First-principles data

Formula	Symmetry	Functional	Calculated energy band gap [eV]	observed
SnNaAs	P3m1, no. 156	r2SCAN	0.64	SnNaAs (P63mc): band gap 0.65 eV (powder, diffuse reflectance)
Al2CdW	I4/mmm, no. 139	r2SCAN+SOC	0.00	-